DFT results

| formula | symmetry | system | theory | remark | result | expt. |
|---|---|---|---|---|---|---|
| Co8GeSi2 | Immm | j: 0.3, double counting: fixed, bands: pbesol, kelvin: 600 | PBEsol+DMFT at 600 K with J = 0.3 eV and a fixed double counting | - | magnetic-ion character at the poorer band edge in DMFT, set to 0 if gapless or if a wide band determines the gap 0.00 % | - |
| delafossite AgScO2 | R-3m | - | HSE | - | theoretical bandgap energy 3.51 eV | optical gap = 3.8 eV (powder, diffuse reflectance) |
| PdCrTiO6 | P42nm | - | r2SCAN+U | - | bulk modulus B_0 234 GPa | - |
| Sr2CoSi2O7 | C2/c | - | r2SCAN+U | - | V/N 13.7 Å³/atom | - |
| V7W2Mo2 | C2/m | (5 3 -1) surface | r²SCAN | - | WF 4.07 eV | - |
| Rb2Pb2S3 | I213 | (1 1 0) surface | r2SCAN+rVV10 | may be polar | surface energy σ 0.41 J/m^2 | - |
| HfNbInC | P-3m1 | - | r²SCAN | - | ΔE_f -0.67 eV per atom | - |
| Ca3AlSb3 | Pnma | (1 0 0) surface | r²SCAN | - | surface energy σ 0.46 J/m^2 | - |